r²SCAN+U+rVV10 predicts that Mg2VO3 [Immm] has a volume of 9.5 A^3/atom.
r2SCAN predicts that verneite (Na2Ca3Al2F14) has a volume of 12.6 A^3/atom. Experimentally, it has a volume of 12.85 Å³/atom (diffraction).
r2SCAN gives Ba2Au17 [R-3m, rhombohedral] (no spin) a volume of 20.4 A^3/atom.
r2SCAN gives Sc3CuO [Cmcm, orthorhombic] a volume of 16.1 A^3/atom.
r2SCAN predicts that Fe3Pd4Cu [P4/mmm, tetragonal] has a volume of 13.6 A^3/atom.
r2SCAN gives D023 MnPd3 a volume of 14.9 A^3/atom. Experimentally, it has a volume of 14.83 Å³/atom (diffraction).
r²SCAN+U gives CaMnSiO4 [Pnma] a volume of 12.8 A^3/atom.
r²SCAN+rVV10 predicts that NaAlS2 [I-42d] has a volume of 22.1 A^3/atom.
r2SCAN gives HgCr2Se3S [Imm2, orthorhombic] a volume of 21.8 A^3/atom.
r2SCAN gives V2WMo [Fm-3m, cubic] a volume of 14.3 A^3/atom.
r2SCAN gives K2NaAlO3 [Cmme, orthorhombic] a volume of 15.2 A^3/atom.
r2SCAN gives NaLiS [P4/nmm, tetragonal] a volume of 17.4 A^3/atom.